{"formula": "zinc indium tin phosphide (ZnIn2SnP4)", "sg": "I-42m", "xc": "DFT-HSE06", "theoretical energy gap [eV]": 1.52}
{"formula": "orthorhombic strontium stannate", "sg": "Pnma", "xc": "DFT-PBEsol", "theoretical energy gap [eV]": 2.02, "measured": "band gap 3.93 eV"}
{"formula": "palladium thiophosphate", "sg": "P-3m1", "xc": "r²SCAN+rVV10", "mean atomic volume [Å³ per atom]": 22.8, "measured": "volume 22.54 Å³/atom (diffraction)"}
{"formula": "tungsten rhenium boride (WReB)", "sg": "Fmmm", "case": "(110) facet", "xc": "DFT-r2SCAN", "E_surf [J m⁻²]": 3.35}
{"formula": "La7Rh3 intermetallic", "sg": "P63mc", "xc": "DFT-r2SCAN", "compression modulus [GPa]": 46}
{"formula": "indium vanadate-III", "case": "(011) facet", "xc": "r²SCAN+rVV10", "E_surf [J m⁻²]": 0.89}
{"formula": "SnGe2O6", "sg": "C2/c", "case": "oxygen vacancy", "xc": "the study of a defect in DD-RSH-CAM (with r²SCAN's lattice and size correction)", "DD-RSH-CAM depth of the defect's deepest level from the nearer band edge [eV]": 2.38, "anion-vacancy donor transition level below EC calculated with DD-RSH-CAM [eV]": 2.38}
{"formula": "silver scandium selenide (AgScSe2)", "sg": "R3m", "case": "neutral silver vacancy", "xc": "DFT-r2SCAN", "total magnetic moment change ΔM upon vacancy formation [μ_B]": 0.00}
{"formula": "Mg15Zn8SnSe16S8", "sg": "P1", "xc": "r²SCANh", "mean atomic volume [Å³ per atom]": 24.1}
{"formula": "calcium zinc tin oxide (Ca7Zn24SnO32)", "sg": "P1", "case": "treated as non-magnetic", "xc": "B3LYP", "theoretical energy gap [eV]": 1.66}
{"formula": "ordered Cs0.5Li0.5Cl", "sg": "P4/nmm", "xc": "DFT-r2SCAN", "density [g/cm³]": 3.07, "energy above the lowest-energy combination of other phases [meV per atom]": 7, "atomization energy per atom [eV per atom]": 3.38}
{"formula": "RhBi2 intermetallic", "sg": "P-1", "xc": "r²SCAN+rVV10", "theoretical energy gap of a single layer in vacuum [eV]": 0.00}